Crystal	Space group	System	Functional	Remark	Result	experiment
ZnCdTe₂	P3m1	-	DFT (PBE)	-	cell volume per atom 32.8 A^3/atom	-
Au2Cu	P-3m1	+0.75% biaxial strain in the (0001) plane	PBE+D3(BJ)	-	electronic DOS in a window of about ±0.2 eV centered on the Fermi energy 0.290 states/eV per atom; ⟨v_F⟩ 11.18 10⁵ m/s; strain energy 1.299 meV atom⁻¹; mean in-plane normal stress in the tension-positive convention 1.620 GPa	-
germanium (Ge)	I4/mmm	-	GFN1-xTB (tight binding)	without LO-TO splitting	maximum zone-center phonon frequency (no LO-TO splitting) 231 cm-1	Ge (diamond, Fd-3m): highest zone-centre phonon = 300.7 cm⁻¹ (single crystal, 298 K, Raman scattering)
AlCoMnNb	F4̄3m	-1.5% biaxial (001) strain at constant perpendicular cell length	DFT (PBE)	doubtful: so small a gap may close between the k-points	computed band gap 0.02 eV	-
Sn₄S₂SeTe	C2/m	ε_biax = -0.5% in the (100) plane	DFT (PBEsol)	-	strain energy 0.375 meV atom⁻¹; mean in-plane normal stress in the tension-positive convention -0.365 GPa	-
Ta₃Hf₂C₅	R3̄m	+0.5% axial strain in the [11̄00] direction	PET-OMat-S (machine-learned potential)	-	cell volume per atom 11.7 A^3/atom	-
Si₃Sn	P4̄m2	ε_biax = +0.8% in the (001) plane	DFT (PBE)	-	lowest zone-centre optic mode frequency (negative when imaginary) 99.38 cm-1	-
Al₃NPSb	P3m1	-	PET-MAD-S 1.6 (machine-learned potential)	-	cell volume per atom 19.2 A^3/atom	-
GeSc₂Te₄	-	freestanding sheet, uniaxial strain of +0.8% parallel to the shortest primitive vector	WC	-	computed direct band gap 1.123 eV	-
zirconium titanate (ZrTiO₄)	Cmmm	+3% axial strain in the [001] direction	DFT-LDA	-	strain energy 10.79 meV atom⁻¹; σ (uniaxial, tension positive) 10.20 GPa	-
TiAlSrLaO₆	F4̄3m	-	DFT (PBEsol)	-	total (electronic + ionic) dielectric constant 55.3	La0.5Sr0.5Al0.5Ti0.5O3 (alloy): static permittivity = 34.5 (ceramic, microwave frequency, sintered at 1430 C with 0.25 wt% B2O3)
wurtzite gallium(III) nitride	-	-	GFN1-xTB (tight binding)	-	isotropic shear modulus μ (Hill approximation) 52.91 GPa; Young's modulus E in the Hill approximation 134.4 GPa; elastic modulus C11 175.4 GPa; elastic modulus C12 64.31 GPa; elastic modulus C13 49.34 GPa; elastic modulus C33 201.2 GPa	shear modulus = 123 GPa (isotropic average of measured elastic constants), Young's modulus = 308 GPa (single crystal), C11 = 374 GPa (wurtzite), C12 = 145 GPa (single crystal, 300 K), C13 = 106 GPa (single crystal, 300 K), C33 = 379 GPa (wurtzite)
BiCuK₂Br₆	Fm3̄m	P = 2 GPa	PET-MAD-S 1.6 (machine-learned potential)	without LO-TO splitting	maximum zone-center phonon frequency (no LO-TO splitting) 214 cm-1	-
MoSTe	P3̄m1	ε_biax = -3% in the (0001) plane	PBE+D3(BJ)	-	strain energy 26.66 meV atom⁻¹; mean in-plane normal stress in the tension-positive convention -7.165 GPa	-
SnAsBr	P3m1	-	r²SCAN+rVV10	-	a-axis lattice constant 3.986 Å; c 6.202 Å; mass density 5.323 g cm⁻³; nearest-neighbor distance averaged over all atoms 2.760 Å	-
AlInPSb	P3m1	-	DFT (PBE)	-	ΔE_f -0.23 eV/atom	-
In2TeS	R-3m	-	MACE-MPA-0 (machine-learned potential)	-	elastic modulus C44 19.67 GPa	-
SnSi₄Ge₅	R3m	-	MACE-MPA-0 (machine-learned potential)	-	isotropic shear modulus μ (Hill approximation) 34.11 GPa; Young's modulus E in the Hill approximation 87.82 GPa; elastic modulus C11 117.7 GPa; elastic modulus C12 44.40 GPa; elastic modulus C13 41.92 GPa; elastic modulus C33 128.2 GPa	-
W₂NbCN₂	P6̄m2	+2.4% strain along the [0001] axis, no transverse cell relaxation	DFT-LDA	-	electronic DOS in a window of about ±0.2 eV centered on the Fermi energy 0.307 states/eV per atom; strain energy 15.02 meV atom⁻¹; σ (uniaxial, tension positive) 19.55 GPa	-
Zn₃CdSe₂Te₂	Pm	-	BLYP+D3	-	computed direct band gap 0.642 eV	-
nickel mononitride (NiN)	F4̄3m	-	DFT (PBEsol)	-	elastic modulus C44 49.40 GPa; ħω_p (directional average) 8.161 eV; bulk resistivity × MFP, directional mean 4.096 10⁻¹⁶ Ω m²; Voigt-Reuss-Hill Poisson ratio ν_VRH 0.440; longitudinal acoustic velocity (polycrystalline average) 6.684 km/s; polycrystalline transverse sound velocity 2.188 km/s	-
Ge₂SSe	-	freestanding sheet	WC	-	computed band gap 1.04 eV	-
orthorhombic SrSnO3	Pnma	+1% uniaxial strain along [010]	DFT (PBE)	-	cell volume per atom 13.8 A^3/atom	unstrained SrSnO3 (Pnma): volume = 13.13 Å³/atom (diffraction)
AlIn₂SbAs₂	I4̄m2	ε_biax = -3% in the (001) plane	PBE0	-	computed band gap 1.04 eV	-
Zr₄Si₃Ge	P2/m	fixed Ti₄Si₃Ge cell	SCAN	-	electronic DOS in a window of about ±0.2 eV centered on the Fermi energy 0.327 states/eV per atom	-
Sn₂LaNaO₆	I4̄2m	-	DFT (PBE)	-	cell volume per atom 13.3 A^3/atom	-
TaMo2ReS8	P2/m	-	LDA (VWN)	-	electronic DOS in a window of about ±0.4 eV centered on the Fermi energy 0.583 states/eV per atom	-
Pb2Si3C3Sn2	R3m	-	SevenNet-0 (machine-learned potential)	-	ΔE_f 0.32 eV/atom	-
BiMg	P6̄m2	ε_biax = -1% in the (0001) plane	DFT-LDA	-	lowest zone-centre optic mode frequency (negative when imaginary) 112.8 cm-1	-
MoTiNa₂O₆	P4/mmm	-	DFT-LDA	doubtful: it includes the strain energy of another functional's geometry	ΔE_f -2.57 eV/atom	-
PtCs₂H₆	Fm3̄m	-	DFT (PBEsol)	-	Voigt-Reuss-Hill Poisson ratio ν_VRH 0.323; longitudinal acoustic velocity (polycrystalline average) 2.180 km/s; polycrystalline transverse sound velocity 1.115 km/s; Debye characteristic temperature from elastic data 138.9 K	-
Na2HgO2	I4/mmm	+2.4% biaxial strain in the (001) plane, other dimensions held	DFT (PBE)	without LO-TO splitting	maximum zone-center phonon frequency (no LO-TO splitting) 595 cm-1	-